r²SCAN gives SnPb3Se2Te2 (space group R3m, no. 160) a mean atomic volume of 32 Å3/atom.
rVV10 gives orthorhombic copper metagermanate (remark: not the ground state) a mean atomic volume of 12 Å3/atom. When CuGeO3 (Pmma) is measured, the volume is 11.98 Å³/atom (diffraction).
MACE-MPA-0 (machine-learned potential) predicts that Co3RuZr2 (space group R-3m, no. 166) has a mean atomic volume of 15 Å3/atom.
SOGGA predicts that Ni2HfMg (space group Cmmm, no. 65) has a mean atomic volume of 15 Å3/atom.
HSE predicts that Fe3N2 (space group I4/mmm, no. 139) (remark: not the ground state) has a mean atomic volume of 10 Å3/atom.
HSE06+D3 gives SeTe2 (space group P1, no. 1) (+0.5% biaxial strain in the (001) plane) a mean atomic volume of 33 Å3/atom.
r²SCAN gives CdKClBr2 (space group P21/m, no. 11) a mean atomic volume of 31 Å3/atom.
r²SCAN gives MgCd3Se3Te (space group P3m1) a mean atomic volume of 30 Å3/atom.
DFT-LDA gives L12 TaIr3 (space group Pm-3m) (at 4 GPa) a mean atomic volume of 14 Å3/atom. When TaIr3 (Pm-3m) at ambient pressure is measured, the volume is 14.67 Å³/atom (diffraction).
MACE-MPA-0 (machine-learned potential) predicts that CoGa2Ta (space group F222, no. 22) has a mean atomic volume of 15 Å3/atom.
MACE-MPA-0 (machine-learned potential) predicts that WHfO5 (space group Amm2, no. 38) has a mean atomic volume of 15 Å3/atom.
GGA-PBEsol gives GaCr (space group P213, no. 198) (remark: not the ground state; doubtful) a mean atomic volume of 13 Å3/atom. Measurements on GaCr (R-3m) find a volume of 13.78 Å³/atom (diffraction).